At the rVV10 level, FeSi-type RuGe shows a volume of 15.1 Å³/atom. Experimentally, ZrSiO4 (I41/amd) has an electronic permittivity of 3.84 (zircon, above 10^12 Hz). According to r2SCAN+D3, zircon (ZrSiO4) has an electronic permittivity of 3.87. Measurements on Ta4Ba5O15 (P-3m1) find a band gap of 4.5 eV (powder, diffuse reflectance). At the QSGW with the vertex level, Ta4Ba5O15 (P-3m1, #164) (structure relaxed at the r²SCAN level) shows a computed band gap of 5.90 eV. In experiments on Co3O4 (Fd-3m), the highest zone-centre phonon is 690 cm⁻¹ (roughly, at room temperature, by Raman scattering, on a polycrystal). At the vdW-DF3-opt2 level, Co3O4 (Fd-3m) (remark: without LO-TO splitting) shows a highest zone-center phonon frequency of 631 cm-1. Measurements on NaAsSe2 (Pbca) find a volume of 26.13 Å³/atom (diffraction). At the r2SCAN0 level, NaAsSe2 (Pbca) shows a volume of 26.8 Å³/atom. When Li2SiO3 (Cmc21) is measured, the volume is 9.84 Å³/atom (diffraction). At the PET-OMat (a learned potential that was trained on PBE), at its own relaxed structure and not DFT's level, Li2SiO3 (Cmc2_1, #36) shows a volume of 10.1 Å³/atom. As measured, Sc2O3 (Ia-3) has a = 9.845 Å (cubic). According to LAK, C-type Sc2O3 has a lattice constant a of 9.903 Å. According to HSE06+D3, Ga2EuSe4 (Fddd, #70) has a formation energy of -1.23 eV/atom. At the hybrid DFT (HSE06) level, KInS2 (C2/c) (on the r2SCAN+rVV10 structure) shows a computed band gap of 3.24 eV. In the lab, SbI3 (R-3) shows a volume of 42.20 Å³/atom (diffraction). At the vdW-DF-cx level, rhombohedral SbI3 (R-3, #148) shows a volume of 40.3 Å³/atom. According to BEEF-vdW, Reuss's bound, as under hydrostatic pressure, alpha-BeH2 (Ibam) has a bulk modulus of 21 GPa. According to hybrid DFT (HSE06), BaSm2CuO5 (Pnma) (remark: 4f moments left out) has a spin moment of Cu of 0.71 μB. When BaB6 (Pm-3m) is measured, the formation enthalpy is -79.6 kcal/mol (298 K). At the LAK level, BaB6 (Pm-3m, #221) shows a formation energy of -0.48 eV/atom. According to r2SCANh, ZnBaOS (Cmcm, #63) has a computed least direct gap of 3.70 eV. Experimentally, WSi2 (I4/mmm) has a = 3.2, c = 7.81 Å (C11b). According to DFT (PBEsol), tetragonal WSi2 (I4/mmm) has a lattice constant c of 7.816 Å. Experimentally, WO3 (P21/c) has a smallest direct gap of 3.5 eV (direct optical gap, photoelectrochemical). At the LC-ωPBE level, gamma-WO3 (structure relaxed at the r²SCAN level) shows a computed least direct gap of 8.18 eV. Measurements on YF3 (Pnma) find a volume of 11.95 Å³/atom (diffraction). According to PET-OMat (a learned potential that was trained on PBE), at its own relaxed structure and not DFT's, orthorhombic YF3 (Pnma) has a volume of 12.9 Å³/atom. Experimentally, Mn2O3 (Pbca) has a volume of 10.44 Å³/atom (diffraction). According to r2SCAN+U, orthorhombic bixbyite Mn2O3 has a volume of 10.6 Å³/atom. At the r2SCANh level, In4P6S18 (P2_1/c, #14) (lattice parameters and atomic positions from r2SCAN+rVV10) shows a computed least direct gap of 2.63 eV. Measurements on MoF5 (C2/m) find a = 9.472, b = 14.12, c = 5.086 Å (single crystal, 100 K, single-crystal XRD, on the paper's own axes). According to vdW-DF3-opt2, MoF5 (C2/m) has a lattice constant a of 9.501 Å, a lattice constant b of 14.229 Å, a lattice constant c of 5.075 Å and a cell angle β of 97.18 degrees. According to LAK, EuSe2 (I4/mcm, #140) has a spin moment of Eu of 6.87 μB. According to r2SCAN+D3, Ga2SrS4 (Fddd, #70) has a volume of 23.2 Å³/atom. Measurements on NiMnSb (F-43m) find an ordered moment of 3.79 μB (for Mn, at 15 K, by polarised neutron scattering) and an ordered moment of 0.19 μB (for Ni, at 15 K, by polarised neutron scattering). According to revPBE+D3, C1b NiMnSb (remark: D3 may have made this false) has a spin moment of Mn of 3.57 μB and a spin moment of Ni of 0.30 μB. According to BLYP, AlB2-type UB2 has a net magnetic moment of 0.00 μB/atom. At the r2SCAN+D3 level, Cu2Y (Imma, #74) shows a formation energy of -0.22 eV/atom. Experiment gives Gd (P63/mmc) an ordered moment of 6.44 μB (single crystal, for Gd, local 4f moment by spin density integration, below saturation at unstated measurement temperature, excludes conduction electron polarization, polarized neutron diffraction). According to rev-vdW-DF2, alpha-Gd has a spin moment of Gd of 7.21 μB. In experiments on CaMgC2O6 (R-3), the bulk modulus is 94.9 GPa (dolomite, single crystal, 298 K, adiabatic). According to PBE, Reuss's bound, as under hydrostatic pressure, dolomite CaMgC2O6 has a bulk modulus of 84 GPa. Measurements on SnZnAs2 (I-42d) find a transverse speed of sound of 2.49 km/s and a Debye temperature of 271 K (from data near 4 K, thermal conductivity). At the BEEF-vdW level, chalcopyrite SnZnAs2 (I-42d, #122) shows a longitudinal speed of sound of 4.15 km/s, a transverse speed of sound of 2.39 km/s and a Debye temperature of 262 K. As measured, ScF3 (Pm-3m) has a volume of 16.15 Å³/atom (300 K, diffraction). According to revTPSS, ReO3-type ScF3 has a volume of 16.6 Å³/atom. Experimentally, GdRu2 (P63/mmc) has a formation enthalpy of -65.1 kJ/mol (powder, direct synthesis calorimetry). According to optB88-vdW, GdRu2 (P63/mmc) has a formation energy of -0.30 eV/atom. As measured, NaCl (Fm-3m) has a zone-centre TO phonon of 165 cm⁻¹ (table mostly at 300 K). According to PBE0, halite (NaCl) has a TO phonon at Γ of 158 cm⁻¹. In experiments on TeO2 (P41212), the formation enthalpy is -321.7 kJ/mol, or -1.111 eV/atom (298 K). At the vdW-DF-cx level, alpha-TeO2 (P4_12_12, #92) shows a formation energy of -1.08 eV/atom.